Calculated properties

We ran HSEsol on spinel FeCr2S4 [#227] and found that its calculated least direct gap is 1.85 eV. When monoclinic NiP2 [#15] is calculated with vdW-DF-cx, the energy of formation is -0.40 eV/atom. Measurements on it find a formation enthalpy of -129.3 kJ/mol (298 K, relative to white phosphorus). We ran CAM-B3LYP on LaCuOS [#129] (structure relaxed at the r²SCAN level) and found that its calculated band gap is 5.81 eV. In the lab, LaCuOS (P4/nmm) shows a band gap of 3.1 eV. We ran optB86b-vdW on LiBO2 [P21/c] and found that its lattice constant a is 5.879 Å, its lattice constant b is 4.381 Å, its lattice constant c is 6.369 Å and its cell angle β is 115.83 degrees. In experiments on LiBO2 (P21/c), a = 5.853, b = 4.346 Å (monoclinic, infinite BO2 chains, single crystal, P2_1/c setting, single-crystal XRD, on the paper's own axes). We ran r2SCAN0 on double perovskite Ba2MgWO6 [Fm-3m] (remark: of the electrons alone, at long wavelengths) and found that its refractive index is 1.96 and its birefringence is 0.000. When KTaO3 [Pm-3m] is calculated with HSE06, the lattice constant a is 3.982 Å. When it is measured, a = 3.99 Å (cubic perovskite). When Ti2AlC MAX phase [P63/mmc] is calculated with PBEsol, the elastic constant C33 is 284 GPa, the elastic constant C44 is 115 GPa and the elastic constant C66 is 127 GPa. We ran MS2 on δ-TaN [#225] and found that its volume is 10.5 Å³/atom. In experiments on TaN (P6/mmm), the volume is 11.28 Å³/atom (diffraction). We ran PBEsol on B1 RbCl and found that its highest phonon at Γ with LO-TO splitting is 169 cm⁻¹ and its LO phonon at Γ is 169 cm⁻¹. When it is measured, the zone-centre LO phonon is 171 cm⁻¹. We ran HSE06, corrected for spin-orbit coupling on SbSBr [#62] and found that its calculated least direct gap is 2.33 eV. As measured, it has a band gap of 2.22 eV (SbSI type). When W10O29 [P2/m] is calculated with LDA, the net moment is 0.00 μB/atom. We ran r2SCAN+D4 on Sr3Cr2O8 [#166] and found that its volume is 13.8 Å³/atom. As measured, it has a volume of 13.89 Å³/atom (diffraction).